Within DFT (r2SCAN), LiIr3B4 (P63/m) is found to have a magnetization M of 0.00 μ_B/atom.
Within DFT (r2SCAN), EuSF (P4/nmm) (remark: the magnetic order is undecided) is found to have a magnetization M of 2.00 μ_B/atom.
YZrNi2 (Pmn21) was studied in DFT (r2SCAN), where its magnetization M equals 0.00 μ_B/atom.
Mg5Cu3Sb5 (I-4m2) was studied in DFT (r2SCAN), where its magnetization M equals 0.00 μ_B/atom.
Hf2N2S (P63/mmc) was studied in DFT (r2SCAN), where its magnetization M equals 0.00 μ_B/atom.
Na7O2Cl3 (I4/mmm) was studied in DFT (r2SCAN), where its magnetization M equals 0.00 μ_B/atom.
Within r2SCAN+rVV10, BaSbSe2F (P-1) is found to have a magnetization M of 0.00 μ_B/atom.
Within DFT (r2SCAN), Zn3S2Cl2 (Pmmm) is found to have a magnetization M of 0.00 μ_B/atom.
Within DFT (r2SCAN), rutile tin dioxide is found to have a magnetization M of 0.00 μ_B/atom.
Within r2SCAN+rVV10, Ga3Al2Ge3Te4 (Pmn21) is found to have a magnetization M of 0.00 μ_B/atom.
Within DFT (r2SCAN), NaNiF3 (Cmcm) is found to have a magnetization M of 0.00 μ_B/atom. Experiment gives NaNiF3 (phase not stated) a saturation moment per atom of 0.0118 μB (in a saturating field, 77 K, weak ferromagnetic moment of canted antiferromagnet).
Within DFT (r2SCAN), HfAu3 (P63/mmc) is found to have a magnetization M of 0.00 μ_B/atom.
alpha-uranium oxytetrafluoride was studied in r2SCAN+rVV10, where its magnetization M equals 0.00 μ_B/atom.
CuGa (C2/m) was studied in DFT (r2SCAN), where its magnetization M equals 0.00 μ_B/atom.
HoTe3 (Cmcm) was studied in r2SCAN+rVV10 (remark: 4f moments left out), where its magnetization M equals 0.00 μ_B/atom.
Within r2SCAN+rVV10, CsYSe2 (P63/mmc) is found to have a magnetization M of 0.00 μ_B/atom.
Within DFT (r2SCAN), ScAlO3 (R-3) is found to have a magnetization M of 0.00 μ_B/atom.
Within DFT (r2SCAN), Pb2BiF7 (Cm) is found to have a magnetization M of 0.00 μ_B/atom.
Within DFT (r2SCAN), NbPt5Si (P4/mmm) is found to have a magnetization M of 0.00 μ_B/atom.
Within DFT (r2SCAN), CeRh3B2 (P6/mmm) is found to have a magnetization M of 0.15 μ_B/atom. When it is measured, the saturation moment per atom is 0.06667 μB (hexagonal, quoted from earlier experiments).
Within HSE06+D3, Ga2SeS (R3m) is found to have a magnetization M of 0.00 μ_B/atom.
Within DFT (r2SCAN), BaBr2·2H2O (C2/c) is found to have a magnetization M of 0.00 μ_B/atom.
TbNiZn (P-62m) was studied in DFT (r2SCAN) (remark: 4f moments left out), where its magnetization M equals 0.00 μ_B/atom.
Within r2SCAN+rVV10, Cs2KRhF6 (Fm-3m) is found to have a magnetization M of 0.00 μ_B/atom.